DFT results

Within HSE06@PBE, MoW2S6 in Cm is found to have a calculated VBM–CBM gap of 1.48 eV.

A freestanding sheet of SnSSe in P3m1, trigonal (1-layer slab) was studied in HSE03, where its calculated VBM–CBM gap equals 1.46 eV. When SnSSe (alloy, P-3m1) is measured, the band gap is 1.59 eV (nanostructure, diffuse reflectance).

A freestanding sheet of Sb₂S₃ in Pnma, orthorhombic (1-layer slab) was studied in HSE06@PBE, where its calculated VBM–CBM gap equals 1.76 eV. As measured, bulk Sb2S3 (antimonite, Pnma) has a band gap of 1.7 eV.

Within PBE+D3(BJ), the (0 1 0) surface plane of ordered Si₁.₅Ge₀.₅C in Cc, monoclinic (10.1 Å slab) (remark: doubtful: so small a gap may close between the k-points) is found to have a calculated VBM–CBM gap of 0.06 eV.

ordered Al₂Sn₀.₅Si₀.₅O₅ in Amm2, orthorhombic was studied in HSE06@PBE, where its calculated VBM–CBM gap equals 5.53 eV.

Within HSE06@PBE, AlLiS₂ in R3m, rhombohedral is found to have a calculated VBM–CBM gap of 2.59 eV.

zinc blende BP was studied in r²SCAN, where its calculated VBM–CBM gap equals 1.42 eV. In the lab, BP (F-43m) shows a band gap of 2.1 eV.

ordered Mg₀.₅Zn₀.₅S₀.₂₅Se₀.₂₅Te₀.₅ in Pm, monoclinic was studied in RPBE, where its calculated VBM–CBM gap equals 1.34 eV.

The (11-20) surface plane of ordered GaP₀.₆As₀.₄ in R3m, rhombohedral (5.9 Å slab) was studied in HSE03, where its calculated VBM–CBM gap equals 0.86 eV. Experimentally, bulk GaP0.6As0.4 (alloy, F-43m) has a band gap of 2.1 eV (300 K).

The (311) surface of Ru in Fm-3m (9.2 Å film) was studied in PBE, where its calculated VBM–CBM gap equals 0.00 eV. Experiment gives bulk Ru (hexagonal, P63/mmc) a band gap of 0 eV (a metal, no gap).

Within PBEsol+D3(BJ), a freestanding sheet of As in Cmce, orthorhombic (N = 2 layers) is found to have a calculated VBM–CBM gap of 0.00 eV. In experiments on bulk As (orthorhombic, Cmce), the band gap is 0.3 eV (approximate, electrical gap, conductivity vs temperature).

The (0 1 0) surface plane of PbCa₂O₄ in Pbam, orthorhombic (5.0 Å slab) was studied in PBE, where its calculated VBM–CBM gap equals 1.77 eV. Measurements on PbCa2O4 (Pbam) find an optical gap of 2.94 eV (from a Tauc plot, at an unstated temperature, by diffuse reflectance, on a powder).